{"compound": "Ga2 Hf1", "space_group": "P6/mmm, no. 191", "method": "r²SCAN", "density ρ [g/cc]": 10.22, "mean NN distance [Å]": 2.554, "lattice parameter a [Å]": 4.072, "cell length c [Å]": 3.597, "mean Ga-site bond distance (CN = 3) [Å]": 2.351}
{"compound": "cassiterite (SnO₂)", "method": "LDA", "computed electronic band gap [eV]": 1.08, "measured": "band gap 3.8 eV (rutile, powder, UV-vis-NIR diffuse reflectance)"}
{"compound": "B1 Ga2 In1 N4", "space_group": "R3m, no. 160", "method": "MACE-MPA-0 (machine-learned potential)", "remark": "without LO-TO splitting", "ω_max(Γ) [cm⁻¹]": 1047}
{"compound": "Au2 Nb2 V1", "space_group": "Fmmm, no. 69", "method": "GGA-PBEsol", "remark": "doubtful: it relaxed to a cell whose proportions differ from the given one's by over 8%", "volume per atom [Å³/atom]": 16.4}
{"compound": "Fe3 Mn1", "space_group": "Pm-3m, no. 221", "method": "MEAM (force field)", "GH [GPa]": 46.35, "isotropic Young's modulus in the Voigt–Reuss–Hill (VRH) scheme [GPa]": 127.1, "highest zone-center phonon frequency of the computed cell [cm⁻¹]": 218.5, "mixing energy relative to Fe and Mn in the Fm-3m structure [meV atom⁻¹]": -13.65, "Poisson's ratio (Voigt–Reuss–Hill average)": 0.371, "longitudinal wave velocity of the polycrystalline aggregate [km s⁻¹]": 5.397}
{"compound": "F4 O2 Rb2 Se1", "space_group": "I4/mmm, no. 139", "method": "r2SCAN+D3(BJ)", "static dielectric constant": 4.8}
{"compound": "Au1 Ni3 Sr2 Zn4", "space_group": "Amm2, no. 38", "method": "MACE-MPA-0 (machine-learned potential)", "formation energy per atom [eV/atom]": -0.26}
{"compound": "rutile-type RuO₂", "system": "uniaxial strain ε = +1% along [100]", "method": "optB86b-vdW", "near-Fermi-level density of states (DOS, window half-width ≈ 0.2 eV) [states/eV per atom]": 0.592}
{"compound": "Se3 Y2", "space_group": "P2₁/m, no. 11", "method": "HSE06", "computed electronic band gap [eV]": 2.10}
{"compound": "Cd1 Hg5 S2 Te4", "space_group": "P3m1, no. 156", "method": "MACE-MPA-0 (machine-learned potential)", "formation energy per atom [eV/atom]": -0.19}
{"compound": "HfCuPd3Zn", "space_group": "R3m", "system": "on the lattice of HfMn3CuZn", "method": "PET-OMat-S (machine-learned potential)", "lowest zone-centre optic mode frequency (negative when imaginary) [cm⁻¹]": -131.8}
{"compound": "Li1 Pd1 Rh1 Zn1", "space_group": "F-43m, no. 216", "method": "HSE06", "near-Fermi-level density of states (DOS, window half-width ≈ 0.2 eV) [states/eV per atom]": 0.382, "average electron speed at the Fermi level [10⁵ m/s]": 6.878, "GH [GPa]": 51.35, "isotropic Young's modulus in the Voigt–Reuss–Hill (VRH) scheme [GPa]": 136.0, "elastic stiffness c11 [GPa]": 171.0, "elastic stiffness c12 [GPa]": 108.1}